Simulation summary

According to r2SCAN, TlAlF4 (P4/mmm) has a magnetization M of 0.00 μB per atom. At the r2SCAN+rVV10 level, a (0001) slab of Cd2SCl2 (P-3m1) shows an ionization energy of 7.13 eV. At the DFT code (r2SCAN) level, (110) GaP in contact with Ir shows an n-type Schottky barrier height of 1.32 eV. At the r2SCAN, with faces that PET-OMat relaxed and DFT didn't level, zircon-type YPO4 shows an E_form (5 nm NP, MLFF-only slab relaxation) of -3.219 eV/atom. According to HSE06, with the vacuum from r2SCAN+rVV10, the (110) surface of chalcopyrite AgGaS2 (I-42d) has an ionization energy (HSE06) of 6.51 eV and a HSE06 electron affinity of the most stable surface of 4.15 eV. According to PBE, 1T-ZrTe2 (P-3m1) has a ΔH_f of -0.89 eV/atom. As measured, it has a formation enthalpy of -294.1 kJ/mol (powder, 298.15 K, fluorine combustion calorimetry). According to HSE06 defect energies in mass-action equilibrium, GaSe:Cd,Te ([Cd] = 10^18.05 cm⁻³, [Te] = 10^20.7 cm⁻³) grown at 900 °C with anion share 1 has a log10 of the hole concentration in cm⁻³ of 16.45 and a log10 of the compensating charge density in e/cm³ of 15.77. At the r2SCAN level, LuAcIr (I4/mmm) shows a calculated electronic band gap of 0.00 eV. According to r2SCAN, TlAsSe2 (P21) has a volume of 30.0 A^3/atom. In experiments on TlAsSe2 (P21/c), the volume is 27.29 Å³/atom (293 K, diffraction). At the r2SCAN+D4 level, WO2Cl2 (Pmc21) shows a volume of 23.7 A^3/atom. According to our DFT code (PBE), NbN/AlN (11 ML)/GaN at +0% strain with In in plane 3 of the channel (remark: planes in order from the GaN) has a two-dimensional carrier density n_2D of 31.0 10¹²/cm², a φ_b,mean of 1.59 eV, a minimum nitride-plane buckling of 0.57 Å, a 2DEG depth of 5.76 Å and a subband spacing of 0.975 eV. According to r2SCAN+rVV10, La2NiI (Pnma) has a crystal density of 6.46 g/cc, an energy above the lowest-energy combination of other phases of 42 meV per atom, an E_coh per atom of 4.47 eV/atom and a D(E_F) of 0.57 per eV per atom. At the golden-rule ionisation rates on PBE orbitals with energies matched to HSE06 level, an AlInAs2 film of thickness 0.5 µm and doping density 5 × 10^16 cm^-3 shows an electron ionization threshold energy of 3.35 eV. According to HSE06, Pr4O4Se3 (Amm2) has a ΔH_f of -2.87 eV/atom. According to r2SCAN, LiCaRu4P4 (Cmmm) has a crystal density of 6.22 g/cc, an energy above the lowest-energy combination of other phases of 11 meV per atom, an E_coh per atom of 5.12 eV/atom and a D(E_F) of 0.37 per eV per atom. According to VASP (LDA), 45 nm of Si with 4×10²⁰ cm⁻³ As on 3×10¹⁷ cm⁻³ B, after 0.001 s at 1250 °C with 5 times the interstitials has a dopant drive-in distance of 2.32 nm, a sheet resistance of 122 Ω/sq, an abruptness at the junction of 0.343 nm/decade and an active dopant concentration at the surface of 27.0 10¹⁹ cm⁻³. At the r2SCAN level, NpPd2As2 (I4/mmm) shows a crystal density of 10.55 g/cc, an energy above the lowest-energy combination of other phases of 69 meV per atom, an E_coh per atom of 4.42 eV/atom and a D(E_F) of 0.30 per eV per atom. At the DFT code (PBEsol) level, Si: silicon with 1 Pt and 1 H added, structure c78ee0 shows a ΔE vs. initial structure of -0.44 eV. At the r2SCAN level, Y2Pd2Cd (P4/mbm) shows a crystal density of 7.61 g/cc, an energy above the lowest-energy combination of other phases of -10 meV per atom, an E_coh per atom of 4.32 eV/atom and a D(E_F) of 0.71 per eV per atom. According to an estimate of Eu²⁺'s light (r2SCAN+U ΔSCF and a learned potential's force constants), KNaSiF6 (F-43m) has an estimated Stokes shift of divalent europium luminescence of 0.17 eV and a predicted full width at half maximum of Eu²⁺ emission at 300 K of 167 meV. At the RPBE level, a (2 1 0) slab of Heusler Pd2MnGe (Fm-3m) shows a RPBE adsorption energy of O of 0.83 eV, an E_ads of CO (RPBE) of -0.92 eV and an energy of adsorption of O minus that of CO using the Hammer–Hansen–Nørskov revised PBE (RPBE) functional of 1.75 eV. According to HSE06, NaAcSe2 (R-3m) has a calculated electronic band gap of 3.12 eV. According to r2SCAN, K2NaMgH5 (P4/nmm) has a crystal density of 1.47 g/cc, an energy above the lowest-energy combination of other phases of 50 meV per atom and an E_coh per atom of 2.08 eV/atom. According to r2SCAN, Mg2Cu2GaAl (Ama2) has a crystal density of 4.93 g/cc, an energy above the lowest-energy combination of other phases of -8 meV per atom, an E_coh per atom of 3.17 eV/atom and a D(E_F) of 0.19 per eV per atom. According to PBE, CoBe (Pm-3m) (no spin) has a crystal density of 6.49 g/cc, an E_coh per atom of 4.67 eV/atom and a D(E_F) of 1.27 per eV per atom. Measurements on CoBe (Pm-3m) find a density of 6.307 g/cm³ (X-ray density). At the r2SCAN level, H at an interstitial site in LuCu4Be (R3m) shows a binding energy of a single interstitial H atom of 0.01 eV, a relaxation volume Ω_rel of an interstitial hydrogen atom of 2.3 Å^3 and a change in total magnetic moment of the cell on adding one H atom of 0.00 μ_B. According to r2SCANh, chalcopyrite AgInTe2 has a magnetization M of 0.00 μB per atom. According to PBE, ThOs2 (Fd-3m) has a volume of 19.2 A^3/atom. As measured, it has a volume of 19.13 Å³/atom (diffraction). At the r2SCAN level, Ru3ZnGaAl3 (P4mm) shows a magnetization M of 0.00 μB per atom. According to r2SCAN+rVV10, Sn2OIF (Cmme) has a DOS effective mass of electrons m_de of 0.41 m_0, a minimum directional electron effective mass of 0.24 m_0, a heaviest principal electron mass of 0.60 m_0, an interband spacing to the next-higher band at the electron band edge of 1.15 eV, a hole DOS mass of 2.65 m_0 and a hole effective mass in the lightest direction of 0.61 m_0. According to r2SCAN, a (10-10) slab of BaPt5 (P6/mmm) (another cut) has a surface energy per unit area of 1.48 J m-2. At the r2SCAN level, GdNi3 (R-3m) shows a volume of 14.3 A^3/atom. As measured, it has a volume of 14.70 Å³/atom (diffraction).